First-principles data

PBE gives AgZn2InSe4 [I-42m, No. 121] a formation energy per atom of -0.55 eV per atom.

SevenNet-0 (machine-learned potential) gives AlIn3O6 [R3] a formation energy per atom of -1.91 eV per atom.

PBEsol predicts that MnCoNi6 [R-3m, No. 166] has a formation energy per atom of 0.08 eV per atom.

PBE predicts that VNbC2 [P4/mmm, No. 123] has a formation energy per atom of -0.49 eV per atom.

LDA gives YScAlN3 [Imm2] (remark: doubtful: it includes the strain energy of another functional's geometry) a formation energy per atom of -1.79 eV per atom.

r2SCAN gives WGeSi [P4mm, No. 99] (remark: doubtful: it includes the strain energy of another functional's geometry) a formation energy per atom of -0.08 eV per atom.

revPBE gives Na6LiCuS4 [C2/m, No. 12] (remark: doubtful: it includes the strain energy of another functional's geometry) a formation energy per atom of -0.95 eV per atom.

LDA predicts that ordered Al0.8Ga0.2N [R-3m, No. 166] (remark: doubtful: it includes the strain energy of another functional's geometry) has a formation energy per atom of -1.56 eV per atom.

r2SCAN predicts that LaYRh6Ga4 [P6/mmm] (remark: doubtful: it includes the strain energy of another functional's geometry) has a formation energy per atom of -0.85 eV per atom.

PBEsol gives Sr2ZrSnO6 [Fm-3m, No. 225] a formation energy per atom of -2.86 eV per atom.

WC gives CuAu-ordered Ga0.5Al0.5N (remark: doubtful: it includes the strain energy of another functional's geometry) a formation energy per atom of -0.97 eV per atom.

PET-OMAD-S (machine-learned potential) gives WMo2N3 [C2/m, No. 12] (C2/m order with 50% unlike pairs) a formation energy per atom of -0.55 eV per atom.

PET-OMat-S (machine-learned potential) gives SbB5N6 [P-6m2] (remark: doubtful: it includes the strain energy of another functional's geometry) a formation energy per atom of 0.73 eV per atom.

MACE-MPA-0 (machine-learned potential) predicts that Sr2HfSnO6 [P4/mmm] (started as P4mm) has a formation energy per atom of -2.93 eV per atom.

PET-MAD-S 1.6 (machine-learned potential) gives AgZr2 [Cmmm, No. 65] a formation energy per atom of 0.04 eV per atom.

PBE gives AlB2-type CaSi2 [P6/mmm] a formation energy per atom of -0.24 eV per atom. Experiment gives CaSi2 (6-layer polytype, R-3m) a formation enthalpy of -113.4 kJ/mol, or -0.3918 eV/atom (powder, 298 K, Knudsen effusion mass spectrometry and microbalance).